According to DFT (r2SCAN), AgCdTe4 in P21/c has a net spin moment of 0.0 μB per atom.
At the r2SCAN+U+rVV10 level, NaNiIO6 in P312 shows a cell volume per atom of 12 Å3/atom.
At the DFT (r2SCAN) level, orthorhombic ThTc2Al10 in #63 shows an rms electron velocity at the Fermi level of 2.45 10⁵ m/s, a ħω_p,a of 1.95 eV, a b-axis plasma energy ħω_p of 1.93 eV and an ωp,c of 2.40 eV.
According to DFT (r2SCAN), rock-salt indium nitride in #225 has a B0 of 186 GPa. In the lab, it shows a bulk modulus of 163 GPa (rock-salt, high-pressure phase, zero-pressure value, energy-dispersive XRD).
According to Boltzmann equation in r2SCAN, Rb2CdGeTe4 in I-42m has an off-diagonal fraction κOD/κL at room temperature (BTE, r2SCAN) of 10.26 %, a maximum-to-minimum directional phonon thermal conductivity ratio at room temperature from the r²SCAN functional of 2.31, a κ_lat along the lowest-conductivity axis (T = 300 K, r²SCAN) of 0.52 W/m·K, a mean fractional phonon linewidth ⟨Γ/ω⟩ at room temperature from r²SCAN of 3.2 % and a κl,avg (300 K, phonon BTE, r2SCAN) of 0.74 W/m·K.
At the DFT (r2SCAN) level, Hf5BN4 in Cmcm shows a formation energy per atom of -1.7 eV per atom.
According to r2SCAN+rVV10, for the best-conducting or the mean polarisation, orthorhombic Ca3Au in #62 has a first plasmon energy Ep (best-conducting or mean polarisation) of 3.97 eV.
At the hybrid DFT (HSE06) level, Rb2GeSe3 in C2/m shows a cell volume per atom of 36 Å3/atom. In experiments on Rb2GeSe3 (C2/m), the volume is 33.99 Å³/atom (diffraction).
At the phonons alone in r2SCAN, at 300 K level, orthorhombic Tm2Al3 in #43 shows an electron mean free path λ at room temperature (r2SCAN, with any SOC correction) of 3.7 nm and a phonon-limited electrical resistivity at room temperature (r2SCAN, including any spin-orbit correction) of 58.47 μΩ·cm.
According to r2SCAN+U, tokyoite (Ba2MnV2O8(OH)) has a computed minimum direct band gap of 1.01 eV.
At the r2SCAN+rVV10 with independent particles and HSE06's gap level, Cu2MgSiTe4 in I-42m shows a spread in the absorption edge across light polarizations of 0.00 eV, a high-frequency dielectric constant ε∞ in the independent-particle approximation of 8.64, a theoretical maximum solar cell efficiency for a film 500 nm thick of 26.1 % and an abs. coeff. (589 nm) of 6.98 per μm.
According to hybrid DFT (HSE06), ZnSc2S4 thiospinel has a computed minimum direct band gap of 1.57 eV. In experiments on ZnSc2S4 (Fd-3m), the band gap is 2.07 eV (powder, diffuse reflectance).